First-principles data

r²SCAN+D4+SOC gives the (11-20) facet of Hg2 Na1 (P6/mmm) (10.3 Å thick film) a theoretical band gap of 0.00 eV. Experimentally, bulk Hg2 Na1 (hexagonal, P6/mmm) has a band gap of 0 eV (a metal, no gap).
HSE06@PBE predicts that Ge2 In1 S5 Sb1 (P3m1) has a theoretical band gap of 1.21 eV.
HSE06@PBE predicts that a two-dimensional (2D) nanosheet of Br1 I1 Mg1 (P3m1) (N = 2 layers) has a theoretical band gap of 4.33 eV.
HSE06@PBE predicts that Al1 In1 O3 (R-3c) has a theoretical band gap of 3.57 eV.
HSE03 predicts that Ca1 I6 Mg2 (C2/m) has a theoretical band gap of 4.25 eV.
HSE06@PBE predicts that CaC2-I (I4/mmm) has a theoretical band gap of 2.61 eV.
GGA-PBEsol predicts that ZrAlC2 (P4/mmm) has a theoretical band gap of 0.00 eV.
GGA-PBEsol predicts that the (11-20) facet of Bi1 Li2 Nb1 O6 (R-3) (10.4 Å thick film) has a theoretical band gap of 0.97 eV.
DFT-LDA gives As1 In2 O5 (P-1) a theoretical band gap of 1.75 eV.
r²SCAN predicts that the (010) surface of W2GeSi3 (Amm2) (11.5 Å film) has a theoretical band gap of 0.00 eV.
rev-vdW-DF2 gives a two-dimensional (2D) nanosheet of I6 Pb1 Sn1 (R3) (1-layer slab) a theoretical band gap of 0.75 eV.
GGA-PBEsol predicts that TaC (F-43m) has a theoretical band gap of 0.00 eV.
HSE predicts that Cu1 Li2 Na1 Se4 Ti1 (P-42m) has a theoretical band gap of 2.58 eV.
mBJ predicts that Hf1 S4 V1 (Pc) has a theoretical band gap of 0.39 eV.
PBE0@PBE gives the (10-10) facet of 4H-SiC (5.3 Å film with H-terminated surfaces) a theoretical band gap of 4.89 eV. When bulk SiC (4H, P63mc) is measured, the band gap is 3.26 eV (indirect).
HSE06@PBE gives the (110) facet of H1 Li4 N1 (I41/a) (8.5 Å thick film) a theoretical band gap of 2.88 eV.
DFT-LDA predicts that the (001) facet of Au (6.1 Å thick film) has a theoretical band gap of 0.00 eV. Experimentally, bulk Au (Fm-3m) has a band gap of 0 eV (a metal, no gap).
DFT-LDA predicts that the (110) facet of Ru2 Sc1 Ta1 (Fm-3m) (8.9 Å thick film) has a theoretical band gap of 0.00 eV.
PBE0@PBE gives the (110) facet of beta-cristobalite SiO2 (I-42d) (7.1 Å thick film) a theoretical band gap of 6.37 eV. In the lab, bulk SiO2 (phase not stated) shows a band gap of 9.0 eV (indirect).
GGA-PBE predicts that the (110) facet of Al1 N2 Sc1 (P4/mmm) (8.7 Å thick film) has a theoretical band gap of 1.42 eV.
revPBE gives the (0001) facet of A-type Y2O3 (17.7 Å thick film) a theoretical band gap of 4.22 eV. In the lab, bulk Y2O3 (Ia-3) shows a band gap of 5.5 eV.
GGA-PBE predicts that the (001) facet of Ag1 Ti2 (I4/mmm) (11.9 Å thick film) has a theoretical band gap of 0.00 eV.
HSE06@PBE gives the (010) facet of Al4 As5 Ga1 (Cm) (6.0 Å thick film) a theoretical band gap of 1.04 eV.
r²SCAN predicts that the (110) facet of Hg1 Na2 O2 (I4/mmm) (9.8 Å thick film) has a theoretical band gap of 2.23 eV.
r²SCAN+rVV10 predicts that the (11-20) facet of Hf2 N3 Zr2 (R3m) (4.8 Å thick film) has a theoretical band gap of 0.00 eV.
HSE06@PBE predicts that the (11-20) facet of Cd1 Mg1 Se2 (P3m1) (4.3 Å thick film) has a theoretical band gap of 3.41 eV.
GGA-PBEsol predicts that the (110) facet of C1 Hf1 N2 Ti2 (I4/mmm) (6.6 Å thick film) has a theoretical band gap of 0.00 eV.
GW (G0W0 from PBE) predicts that ilmenite-type MgGeO3 (R-3) has a theoretical band gap of 5.83 eV. Experimentally, MgGeO3 (Pbca) has an optical gap of 5.68 eV (polycrystal, 295 K, diffuse reflectance).
HSE06@PBE predicts that Ta2O5 (Cmmm) has a theoretical band gap of 3.98 eV. In the lab, Ta2O5 (phase not stated) shows a band gap of 4.0 eV (approximate).
r²SCAN0 predicts that Cl1 Cu3 S3 Te1 (R3m) has a theoretical band gap of 2.61 eV.
HSE predicts that the (001) facet of Mg1 O1 (6.4 Å thick film) has a theoretical band gap of 4.80 eV. In the lab, bulk Mg1 O1 (magnesia, Fm-3m) shows a band gap of 7.8 eV.
SCAN predicts that SnPtS4 (Imma) has a theoretical band gap of 1.02 eV.